Computed values

PET-MAD-S 1.6 (machine-learned potential) gives AsCd3Sb [#67] an average volume per atom of 28 Å³/atom. rev-vdW-DF2 predicts that Mo2Se3Te5V2 [#156] has an average volume per atom of 23 Å³/atom. PET-OMat-S (machine-learned potential) gives N4Nb2TaZr [#166] an average volume per atom of 11 Å³/atom. PBE+D3(BJ) predicts that MoNbSe8W2 [#25] has an average volume per atom of 20 Å³/atom. DFT (PBEsol) predicts that Br3CsV [#194] (remark: not the ground state) has an average volume per atom of 31 Å³/atom. When it is measured, the volume is 31.36 Å³/atom (diffraction). DFT (r2SCAN) gives GeS2Sn4Te3 [#107] (external pressure of 1 GPa) an average volume per atom of 28 Å³/atom. MACE-MPA-0 (machine-learned potential) gives Cu2OSe [#187] an average volume per atom of 13 Å³/atom. DFT (PBE) predicts that PtRu5 [#47] has an average volume per atom of 14 Å³/atom. DFT (PBE) gives In2AlP2Bi [P3m1] an average volume per atom of 28 Å³/atom. PET-MAD-S 1.6+D3(BJ) (machine-learned potential) predicts that GeSSe3Sn [#6] has an average volume per atom of 24 Å³/atom. SevenNet-0 (machine-learned potential) predicts that W2MoGe3Si3 [Cm] (+1.5% uniaxial strain along [001]) has an average volume per atom of 15 Å³/atom. DFT (PBE) predicts that GeHf5N8 [#6] has an average volume per atom of 15 Å³/atom. DFT (PBEsol) gives AlCo2Cu2 [#44] an average volume per atom of 11 Å³/atom. MACE-MPA-0 (machine-learned potential) gives ZrSi5C4Ge2 [R3] an average volume per atom of 14 Å³/atom. PBE+D3(BJ) gives Se2Zn [#194] an average volume per atom of 20 Å³/atom. DFT (PBEsol) gives VWN2 [Pmm2] an average volume per atom of 9 Å³/atom.